Compound & Symmetry & System & Theory & Volume [Å³/atom] & experiment \\
\hline
Ge2Ga2Se5 & P-3m1 & - & LDA & 20.7 & - \\
ZrWMo & Imma, #74 & biaxial ε∥ = +1%, (001) plane & PBEsol & 18.1 & - \\
YAlN2 & R3m & - & PBE & 14.4 & - \\
Pt2GeSi & P21/m & - & PET-OMat-S (machine-learned potential) & 16.1 & - \\
Ba2BiSbO6 & R-3, #148 & - & PBEsol & 15.6 & volume 15.66 Å³/atom (diffraction) \\
In5GaP6 & P3m1, #156 & +1.5% [0001] uniaxial strain & PET-OMat-S+D3(BJ) (machine-learned potential) & 24.9 & - \\
NaCl-type AgI & - & - & GFN1-xTB (tight binding) & 28.9 & AgI (P6mm): volume 34.45 Å³/atom (diffraction) \\
Ti5C2N3 & C2/m & +1% biaxial strain in the (001) plane & GFN1-xTB (tight binding) & 9.6 & - \\
LiCu2P2 & I4/mmm, #139 & -1.2% [001] uniaxial strain & PBE & 14.4 & unstrained LiCu2P2 (I4/mmm): volume 14.43 Å³/atom (diffraction) \\
CdZnTe2 & P-4m2 & - & PW91 & 32.8 & - \\
MgCd2Zn3O6 & Cm, #8 & - & MACE-MPA-0 (machine-learned potential) & 13.8 & - \\
Au3Ag2In2Sb3 & C2/m & - & PET-OMat-S (machine-learned potential) & 24.4 & - \\
Sc2TaVO8 & I-4 & +3% biaxial strain in the (001) plane & r2SCAN+rVV10 & 11.0 & - \\
Zr4C3N & R-3m, #166 & - & vdW-DF2 & 13.7 & - \\
Ge2Ga2Te5 & P-3m1, #164 & biaxial ε∥ = +2%, (0001) plane & r2SCAN+rVV10 & 27.5 & - \\
In3GaSb4 & P-43m & - & CHGNet 0.3.0 (machine-learned potential) & 34.9 & - \\
MnFe2Ni3 & Pmma, #51 & -1.5% [001] uniaxial strain & PBE & 11.6 & - \\
HfZrO4 & Pmmn & -0.75% biaxial strain in the (001) plane & PBEsol & 10.8 & - \\
Pb4TeSeS2 & Fmm2, #42 & - & SevenNet-0 (machine-learned potential) & 33.2 & - \\
NaLiNbO2 & P3m1, #156 & at p = 10 GPa & PBE & 11.4 & - \\
HfTiO4 & C2/m & +2.4% biaxial strain in the (001) plane & PBEsol & 12.9 & - \\
SnSiGe2O8 & P-1, #2 & biaxial ε∥ = +0.5%, (001) plane & SevenNet-0 (machine-learned potential) & 10.0 & - \\
Au3In3Sb2 & Pmm2 & - & PBE & 26.3 & - \\
K2TlGaBr6 & Fm-3m, #225 & - & PBE & 37.5 & - \\
MgZnO2 & P4/mmm, #123 & biaxial ε∥ = +2%, (001) plane & PBE & 10.1 & - \\
Al4As3Sb & Pmm2, #25 & - & PBE & 25.1 & - \\
Fe2Ni & Fd-3m, #227 & - & PW91 & 11.8 & - \\
SiO2 & Ima2 & -0.75% uniaxial strain along [100] & PET-MAD-S 1.6 (machine-learned potential) & 17.8 & unstrained SiO2 (P3221): volume 12.56 Å³/atom (diffraction) \\
alpha-Si3N4 & - & biaxial ε∥ = -1%, (0001) plane & GFN1-xTB (tight binding) & 11.3 & unstrained Si3N4 (P31c): volume 10.49 Å³/atom (diffraction) \\
Ta4MoWCo2 & P4/mmm, #123 & biaxial ε∥ = +0.75%, (110) plane & EAM (force field) & 15.9 & - \\
Mg2Co3Ni3C2 & Pmmm & - & PBEsol & 10.6 & - \\
Zr3Si3N8 & Pm & - & PET-OMat-S (machine-learned potential) & 13.8 & - \\